DFT results

With GW (G0W0@PBE), we obtain for niobium iron antimonide half-Heusler ([001]–[110] shear strain: +6.75%) a calculated bandgap energy of 0.26 eV. Measurements on unstrained NbFeSb (F-43m) find a band gap of 0.41 eV (room-temperature FTIR reflectance).

Calculations on Sn<sub>3</sub>VS<sub>8</sub> [P2/m] (-2.4% strain applied along the [010] axis) with DFT (PBEsol) yield a density of states N(E) averaged over approximately E<sub>F</sub> ± 0.4 eV of 0.318 states/eV per atom, a degree of spin polarisation around E<sub>F</sub> of 42.26 % and a highest spin moment of any atom of 0.684 μ_B.

With DFT-LDA, we obtain for manganese monoselenide [F-43m] (FM spin arrangement) a degree of spin polarisation around E<sub>F</sub> of -24.99 % and a highest spin moment of any atom of 3.792 μ_B.

With DFT (PBE), we obtain for CoFe<sub>3</sub>B<sub>2</sub> [Fmm2] (+0.8% strain applied along the [010] axis) a density of states N(E) averaged over approximately E<sub>F</sub> ± 0.2 eV of 0.746 states/eV per atom, a degree of spin polarisation around E<sub>F</sub> of -17.96 %, a highest spin moment of any atom of 1.958 μ_B, an E(ε) − E(0) of 0.715 meV atom⁻¹ and a uniaxial stress (+ tensile, − compressive) of 2.789 GPa.

With DFT (PBEsol), we obtain for FeCo [C2/m] a shortest interatomic distance involving Co of 2.389 Å.

Calculations on NaLiTa2O4 [P-3m1] with GW (G0W0@PBE) yield a calculated direct gap E<sub>g</sub>,dir of 2.425 eV.

Calculations on PtNiSi2 [Pmn21] (at 9 GPa) with DFT (PBEsol) yield a distance from silicon to the furthest atom in its first coordination sphere of 2.680 Å and a ΔV/V<sub>0</sub> of -4.279 %.

With MACE-MPA-0 (machine-learned potential), we obtain for TiHf<sub>2</sub>CN<sub>2</sub> [I4mm] ((001) plane strained biaxially by -0.5%) an E(ε) − E(0) of 1.074 meV atom⁻¹ and an average of the two in-plane principal stresses (tension taken as positive) of -3.095 GPa.

With DFT (PBEsol), we obtain for HfZr2O6 [P-3m1] a ΔE<sub>f</sub> of -3.51 eV/atom.

With DFT (PBE), we obtain for AlInNSb [Pmm2] a calculated bandgap energy of 0.00 eV.

Calculations on ordered Cd<sub>0.5</sub>Hg<sub>0.5</sub>S [Cm] (+0.5% strain applied along the [100] axis) with GLLB-SC yield a hole effective mass (harmonic mean over directions) of 0.259 m_0.

Calculations on NiCoW<sub>2</sub> [Fm-3m] (6 GPa) with DFT-LDA yield a calculated bandgap energy of 0.00 eV.

With PW91, we obtain for Pd3AuSn2 [P-3m1] (-1% uniaxial strain along [1-100]) a volume per atom of 18.1 A^3/atom.

Calculations on erbium monosulfide [Fm-3m] with PET-OMat-S (machine-learned potential) (remark: not the ground state) yield a volume per atom of 20.3 A^3/atom. As measured, it has a volume of 20.15 Å³/atom (diffraction).

Calculations on VHI [P6<sub>3</sub>/mmc] with r2SCAN meta-GGA (remark: doubtful: it includes the strain energy of another functional's geometry) yield a ΔE<sub>f</sub> of -0.14 eV/atom.

Calculations on SnSrNa<sub>2</sub>O<sub>4</sub> [P-6m2] (-1.6% strain applied along the [0001] axis) with HSE06@PBE yield a calculated bandgap energy of 1.65 eV.

Calculations on MgCu<sub>3</sub> [P-3m1] (2 GPa) with DFT-LDA yield a volume per atom of 12.4 A^3/atom.

With LAK, we obtain for a sheet of InAlO3 (on the lattice of GaAlO3) an effective mass of electrons of 0.58 m_0.

With DFT (PBE), we obtain for TaTiC<sub>2</sub> [R-3m] ((0001) in-plane biaxial strain of +1%, no out-of-plane cell relaxation) a density of states N(E) averaged over approximately E<sub>F</sub> ± 0.2 eV of 0.300 states/eV per atom and a mean magnitude of the group velocity on the Fermi surface of 6.661 10⁵ m/s.

With SevenNet-0 (machine-learned potential), we obtain for tetragonal lanthanum oxide fluoride a volume per atom of 16.4 A^3/atom. Experiment gives it a volume of 16.32 Å³/atom (diffraction).

Calculations on RbPbI2Br [Pmmm] (started as P21/m) with DFT (PBEsol) yield a theoretical density of 4.820 g/cm3, a mean nearest-neighbor separation of 3.264 Å, an a of 4.498 Å, a b-axis length of 5.789 Å, a c-axis lattice parameter of 8.287 Å and a shortest interatomic distance involving Pb of 2.894 Å.

Calculations on Zn<sub>2</sub>AsI [R-3m] with DFT (PBEsol) yield a ΔE<sub>f</sub> of -0.17 eV/atom.

With MACE-MPA-0 (machine-learned potential), we obtain for Zr2Ta5C7 [C2/m] (+1.6% uniaxial strain along [001], other dimensions held) an E(ε) − E(0) of 5.986 meV atom⁻¹ and a uniaxial stress (+ tensile, − compressive) of 10.09 GPa.

Calculations on ordered CsPbBr<sub>1.5</sub>I<sub>1.5</sub> [Cmmm] ((010) plane strained biaxially by -0.75%) with DFT (PBEsol) yield a hole effective mass (harmonic mean over directions) of 0.145 m_0, an E(ε) − E(0) of 0.813 meV atom⁻¹ and an average of the two in-plane principal stresses (tension taken as positive) of -0.394 GPa.

Calculations on barium boride [Pm-3m] with SevenNet-l3i5 (machine-learned potential) (remark: without LO-TO splitting) yield a highest optical phonon frequency at Γ of 1089 cm^-1.

Calculations on CuTa [C2/m] ((010) in-plane biaxial strain of +2%, no out-of-plane cell relaxation) with MACE-MPA-0 (machine-learned potential) yield an E(ε) − E(0) of 12.51 meV atom⁻¹ and an average of the two in-plane principal stresses (tension taken as positive) of 6.208 GPa.

With GW (G0W0@PBE), we obtain for rock-salt lead monosulfide a calculated bandgap energy of 0.52 eV. Experimentally, PbS (Fm-3m) has a band gap of 0.4 eV (bulk).

Calculations on Ni<sub>8</sub>PtFe<sub>3</sub> [Pmmm] ((001) plane strained biaxially by -1.5%) with DFT (PBEsol) yield a calculated bandgap energy of 0.00 eV.

With DFT (PBEsol), we obtain for dinickel orthosilicate spinel ((111) plane strained biaxially by +2.4%) a volume per atom of 9.4 A^3/atom. When unstrained Ni2SiO4 (Fd-3m) is measured, the volume is 9.30 Å³/atom (293 K, diffraction).

With PET-OMat-S (machine-learned potential), we obtain for Sn5Si3 [R3m] a volume per atom of 30.1 A^3/atom.

Calculations on MnCdO<sub>3</sub> [I4/mcm] with PBEsol+U yield a net magnetization of 0.00 Bohr magnetons per atom.

With DFT (PBE), we obtain for anti-NiAs-type niobium(III) nitride a theoretical density of 8.259 g/cm3, a mean nearest-neighbor separation of 2.216 Å, an a of 2.984 Å, a c-axis lattice parameter of 5.574 Å and a shortest interatomic distance involving Nb of 2.216 Å. In experiments on it, a = 2.967, c = 5.547 Å (δ', anti-NiAs type). In experiments on NbN (phase not stated), the density is 8.4 g/cm³ (298 K).